Calculations on an interstitial H atom (H_{i}) in CaSc2O4 (calcium scandium oxide) in Fd-3m (growth conditions most conducive to defect formation) with r2SCAN with HSE06 band edges yield an energy of defect formation with the Fermi level at the gap centre of 1.21 eV. With DFT-r2SCAN, we obtain for L10 NbIr(101) (NbIr-terminated, with NbIr beneath) a specific surface energy of 2.3 J/m². Calculations on a chemically disordered alloy of V0.25Rh0.75O2 in Pmma with r2SCAN+U yield an average magnitude of the local Rh spin moment (atomic spheres) of 0.22 Bohr magnetons, an average magnitude of the local V spin moment (atomic spheres) of 0.57 Bohr magnetons and an average magnitude of the local O spin moment (atomic spheres) of 0.06 Bohr magnetons. Calculations on a (011) slab of V8O15 (vanadium oxide) in P-1 (O-terminated, with O, O, 2 O and V beneath) with DFT-r2SCAN yield a magnetic moment within the atomic spheres of the uppermost V atoms of 0.75 Bohr magnetons. With DFT-HSE06, we obtain for a chemically disordered alloy of Cd0.733Sr0.267CN2 in R-3m a calculated E_gap of 3.8 eV. With r2SCAN+rVV10 with HSE06 band edges, we obtain for a S antisite on the Sb site (S_{Sb}) in CdGaSbS in R3m a donor level (+/0) above E_v of 0.90 eV and a donor level (+/0) below E_c of 0.01 eV. With r2SCAN+rVV10 with HSE06 band edges, we obtain for F on O's site in ZrMo2O8 in C2/m (site 4i at 0.39 0 0.63) (remark: further charges may be stable) a full width at half maximum of the emission band at 300 K for hole capture at charge 0 of 0.71 eV. With r2SCAN+rVV10, we obtain for MoTe2 (molybdenum telluride) in P6_3mc an E_f of -0.3 eV/atom. In experiments on MoTe2 (P21/m), the formation enthalpy is -84 kJ/mol (powder, 298.15 K, quoted from O'Hare and Hope).